ordered Si0.5Ge2.5N4 [I-4] by MACE-MPA-0 (machine-learned potential) → bulk modulus B0 187 GPa
Pt2Cd3InZn2 [I4mm] by PET-MAD-S 1.6 (machine-learned potential) → bulk modulus B0 101 GPa
ZnYCsTe3 [Cmcm] by PET-MAD-S 1.6 (machine-learned potential) → bulk modulus B0 21 GPa
Al3NiPd [P3m1] by DFT-LDA → bulk modulus B0 149 GPa
VGeO4 [Cmmm] by MACE-MPA-0 (machine-learned potential) → bulk modulus B0 197 GPa
cubic Na3SbSe4 [I-43m] by PET-OMat-S (machine-learned potential) → bulk modulus B0 17 GPa
ordered NiPt3Ge0.5Si1.5 [Pm] by PET-OMat-S (machine-learned potential) → bulk modulus B0 173 GPa
LaSiGeNbO8 [I-4m2] by MACE-MPA-0 (machine-learned potential) → bulk modulus B0 146 GPa
Bi4Ca8SO [Cmmm] by PBEsol+D3(BJ) → bulk modulus B0 51 GPa
ZnHf4Si [I422] by PET-OMAD-S (machine-learned potential) → bulk modulus B0 116 GPa
Al5Ga2 [R-3m] by PET-OMAD-S (machine-learned potential) → bulk modulus B0 74 GPa
ordered Sn0.0625Ge0.0625Si0.875 [Cm] by PET-OMat-S (machine-learned potential) → bulk modulus B0 79 GPa
HgAg5ScZr [Amm2] by MACE-MPA-0 (machine-learned potential) → bulk modulus B0 78 GPa
platinum [Fm-3m] by DFT (r2SCAN) → bulk modulus B0 274 GPa [observed: bulk modulus 278 GPa]
ordered Al0.5Ga0.5InO3 [R3] by DFT (PBE) → bulk modulus B0 161 GPa
ordered Sr0.5Ca0.5TiO3 [Fm-3m] by DFT (PBE) → bulk modulus B0 172 GPa
body-centered cubic molybdenum by DFT (r2SCAN) → bulk modulus B0 272 GPa [observed: bulk modulus 261 GPa (293 K)]
Pb3MgI8 [P2/m] by PET-OMat-S+D3(BJ) (machine-learned potential) → bulk modulus B0 14 GPa
PtNiCu2 [C2/m] by PET-OMat-S (machine-learned potential) → bulk modulus B0 183 GPa
Hg4ZnSe5 [R3m] by Stillinger-Weber (force field) → bulk modulus B0 55 GPa
Ca6Ge2SO [Fm-3m] by DFT-LDA → bulk modulus B0 57 GPa
CoMnB4 [Pmm2] by DFT (PBEsol) → bulk modulus B0 286 GPa
GaInCdO4 [Imma] by MACE-MPA-0+D3(BJ) (machine-learned potential) → bulk modulus B0 139 GPa
ordered SrHf0.5Ti0.5O3 [Fm-3m] by PBE+U → bulk modulus B0 162 GPa
ordered TiTa0.5Nb0.5Co6 [I4/mmm] by SevenNet-0 (machine-learned potential) → bulk modulus B0 195 GPa
Al5NiPt2Ru2 [P4mm] by DFT (PBE) → bulk modulus B0 186 GPa
ReLiSrBaO6 [F-43m] by DFT (PBE) → bulk modulus B0 89 GPa
ordered Ge1.5Si1.5N4 [R3] by DFT (PBEsol) → bulk modulus B0 229 GPa
Al2BiScO6 [R3] by DFT (PBEsol) → bulk modulus B0 169 GPa
Si10GeCSn8 [P1] by PET-OMat-S (machine-learned potential) → bulk modulus B0 61 GPa
cubic rubidium hexaiodostannate(IV) by DFT (PBEsol) → bulk modulus B0 12 GPa
ordered RuGe0.5Si0.5 [P21] by PET-MAD-S 1.6 (machine-learned potential) → bulk modulus B0 156 GPa